At the r²SCAN level, Li3NbS4 (P-43m) (+2.25% biaxial strain in the (001) plane) shows a calculated band gap of 3.1 eV.
At the r²SCAN level, Hf2SnGeO8 (Cmmm) shows a m_h* (harmonic average over directions) of 1.738 m_0.
According to PBE, a 2D sheet of BiSb3Se6 has an electron effective mass of 0.12 m_0.
At the HSE06@PBE level, CuAu-ordered InGaP2 (P-4m2) (-0.75% uniaxial strain along [110]) shows a calculated smallest valence-to-conduction band gap at the same k-point of 1.737 eV. In experiments on unstrained Ga0.5In0.5P (alloy, F-43m), the band gap is 1.92 eV (298 K, totally disordered alloy, near 1:1 Ga:In).
At the SevenNet-l3i5 (machine-learned potential) level, AlVSi2S2 (No. 99) shows a softest optical mode frequency at q = 0 (negative if unstable) of 113.0 cm⁻¹.
According to PBE, InGaPAs (No. 25) (ε = +2.4% along [010], all other strain components zero) (remark: without LO-TO splitting) has an ω_max(Γ) of 297 cm⁻¹.
At the GFN1-xTB (tight binding) level, TiS (No. 187) shows an average volume per atom of 16 A^3/atom. In experiments on TiS (R-3m), the volume is 14.86 Å³/atom (diffraction).
At the r2SCAN0 level, aktashite (Cu6Hg3As4S12) shows a calculated band gap of 2.2 eV.